DFT results

rhombohedral Ti2CSn in R-3m / PBEsol / ρ(300 K) 19 uOhm cm
wurtzite InSb / r²SCAN / atomic volume 35 Å3/atom; vs lab value: InSb (F-43m): volume = 33.85 Å³/atom (diffraction)
tetragonal Sr4PBiO in I4mm / HSE06 / bulk elastic modulus 43 GPa
Ga5N2As2Sb in R3m / SevenNet-0 (machine-learned potential) / minimum optical phonon frequency ω_min at the Γ point (imaginary modes negative) 28.52 cm-1
NaAlPH in P63mc, at 7.5 GPa / r²SCAN / minimum optical phonon frequency ω_min at the Γ point (imaginary modes negative) 112.0 cm-1 / ε∞ (isotropic average) 5.524 / n_avg (long-wavelength limit, mean over directions) 2.350 / double refraction (ne − no) -0.334
tetragonal LaAgO in P4/nmm / HISS / calculated electronic band gap 0.0 eV
cubic HfVF6 in Fm-3m / MACE-MPA-0 (machine-learned potential) / atomic volume 17 Å3/atom; vs lab value: volume = 16.25 Å³/atom (diffraction)
Ga3AlAs2Sb2 in R3m / r²SCAN (remark: without LO-TO splitting) / highest optical phonon frequency at Γ 362 cm-1
monoclinic InAlS2 in C2/c / r²SCAN (remark: without LO-TO splitting) / highest optical phonon frequency at Γ 508 cm-1
tetragonal MgNi2Al in P4/mmm / TM / atomic volume 13 Å3/atom
tetragonal GaMoO4F in P4/nmm, at 4 GPa / r²SCAN / calculated Eg (direct) 3.561 eV
rhombohedral CsErS2 in R-3m / r²SCAN / maximum local spin moment 2.911 μ_B
monoclinic CuAg2C3N3S3 in Cm, under biaxial strain of +1.2% in the (001) plane / r²SCAN+D3(BJ)-ATM / ε∞ (isotropic average) 3.685 / n_avg (long-wavelength limit, mean over directions) 1.920
tetragonal Sr4PbS5 in I4/m / r²SCAN / E_f -2.1 eV atom⁻¹
monoclinic Ca2InSbO6 in C2/m, under biaxial strain of -0.8% in the (100) plane / r²SCAN+D3(BJ)-ATM / ε∞ (isotropic average) 3.850 / n_avg (long-wavelength limit, mean over directions) 1.962
tetragonal MgRhCu2 in P4/mmm / LDA / E_f -0.2 eV atom⁻¹
K2PtCl6-type Rb2HfCl6 / HSE06 / lattice constant a 10.34 Å / theoretical density 3.381 g/cm³ / average distance from each atom to its closest neighbor 2.713 Å
BaSrW2O8 in I-4 / r²SCAN+rVV10 / E_f -2.9 eV atom⁻¹
monoclinic Ca3Cd2P4 in C2/m / r²SCAN / atomic volume 22 Å3/atom
monoclinic K5H4F in C2/m / HSE06 (remark: without LO-TO splitting) / highest optical phonon frequency at Γ 757 cm-1
monoclinic PbGeSTe in Cm / HSE06 / calculated electronic band gap 1.0 eV
CdHg2ZnS4 in Cm, -1.5% uniaxial strain along [100] / PBEsol / minimum optical phonon frequency ω_min at the Γ point (imaginary modes negative) 22.15 cm-1
trigonal ZnS in P3m1, +2% biaxial strain parallel to (10-10), zero out-of-plane strain / PET-MAD-S 1.6 (machine-learned potential) / strain energy 8.363 meV atom⁻¹ / mean biaxial stress (tension positive) 3.261 GPa
RbYIn2F6 in R3, at 1.5 GPa / TASK / calculated electronic band gap 5.1 eV
orthorhombic Sr2Cu2In in Immm / BEEF-vdW / DOS near EF (about ±0.2 eV) 0.529 states/eV per atom
tetragonal Rh4Pt in I4/m, lattice fixed to that of Rh4Ni / v2-sregTM / calculated electronic band gap 0.0 eV
tetragonal RbMgBi in P4/nmm / HSE06 / atomic volume 36 Å3/atom
tetragonal LaOI in P4/nmm / DD-r²SCANH / calculated electronic band gap 5.4 eV; vs lab value: band gap = 4.82 eV (powder, diffuse reflectance)
monoclinic Nb2O5 in C2/m / r²SCAN / atomic volume 17 Å3/atom; vs lab value: volume = 14.64 Å³/atom (diffraction)
Y2O3 in Pbcn, at 5 GPa / SevenNet-l3i5 (machine-learned potential) / atomic volume 14 Å3/atom; vs lab value: Y2O3 (Ia-3) at ambient pressure: volume = 14.87 Å³/atom (diffraction)
trigonal Pb2SnS2Te in P3m1 / r²SCAN / hole effective mass (harmonic mean over directions) 0.139 mₑ
rhombohedral BaInPdCd in R3m / MACE-MPA-0 (machine-learned potential) / minimum optical phonon frequency ω_min at the Γ point (imaginary modes negative) 53.13 cm-1